Computed values

| Compound | Symmetry | Functional | Result | lab value |
|---|---|---|---|---|
| LiMoS2 | P-1 | r²SCANh | volume 15.3 Å³ per atom | volume 15.02 Å³/atom (diffraction) |
| CaH₄₈K₁₆LiMn₆V₈ | Fm3̄m, #225 | r²SCAN+rVV10 | maximum atomic magnetic moment μ_max 3.52 Bohr magnetons; saturation magnetisation μ_0M_s 0.49 T; abs((N_↑ − N_↓)/(N_↑ + N_↓)) at E_F 100 %; magnetic energy difference ΔE = E_other − E_FM (lowest-energy other order) -33 meV per magnetic atom | - |
| alpha-CrF4 | P42/mnm | the RPA on the spins' coupling (on r²SCAN+U's orbitals) | FM stabilisation energy in the random-phase approximation (RPA) -14 meV per magnetic atom | - |
| Ge₃SiTe₅ | R3̄m, #166 | r²SCAN+rVV10 | volume 28.9 Å³ per atom | - |